Formula  Symmetry  System  Theory  Remark  Result  expt.
Hf3TiAs4  P3m1  Nb incorporated on the Ti sublattice (NbTi), substituted fraction x = 1/4  PET-OMat-S (machine-learned potential)  -  substitution energy 0.98 eV  -
Ir2As2TeSe  P2_1  -  vdW-DF2  -  V/N 21.5 Å^3/atom  -
InGaCrAlO6  R3  -  DFT-PBEsol  doubtful  harmonic mean of the directional hole effective masses 3.965 m₀  -
Sc2TiZnN  P4/mmm  neutral H at an interstitial site (H_{i}), 30-atom supercell, referenced to the pure elements  DFT-r2SCAN  -  defect formation energy -0.41 eV  -
BaSbSe2F  P2_1/c  -  r²SCAN+rVV10  doubtful: it includes the strain energy of another functional's geometry  formation enthalpy -1.95 eV atom⁻¹  -
perovskite CaCrO3  -  -  r²SCAN+rVV10  not the ground state  DOS near EF (about ±0.4 eV) 0.415 states/eV per atom; degree of spin polarisation around EF 100 %; maximum local spin moment 1.812 μB  ordered moment 1.2 μB (perovskite, for Cr, quoted experimental value)
Cr5B2Ge  I4/mcm  neutral B vacancy (VB), 32-atom supercell, referenced to the pure elements  DFT (LDA)  doubtful: it includes the strain energy of another functional's geometry  defect formation energy 2.62 eV  -
LaCu2F6 (110)  C2/m  slab thickness = 3.7 Å  DFT-PBEsol  -  total magnetic moment per atom 0.11 μB/atom  -
Ta2W3TiC6  P4mm  vanadium incorporated on the Ta sublattice (site 2 of 2), substituted fraction x = 1/8  PET-MAD-S 1.6 (machine-learned potential)  -  substitution energy 0.02 eV  -
Ge5Si  C2  neutral Si vacancy (VSi), 48-atom supercell, Si-rich conditions  AM05  doubtful: it includes the strain energy of another functional's geometry  defect formation energy 1.80 eV  -
C3N2H4I  C2/m  two-dimensional crystal, 2-layer  rVV10  -  ionization potential 5.56 eV  -
Zr4AuIn3  P4/mmm  neutral Au-on-In antisite (AuIn) (site 1 of 2), cell size N_atoms = 32  MS0  -  DOS near EF (about ±0.4 eV) 0.680 states/eV per atom  -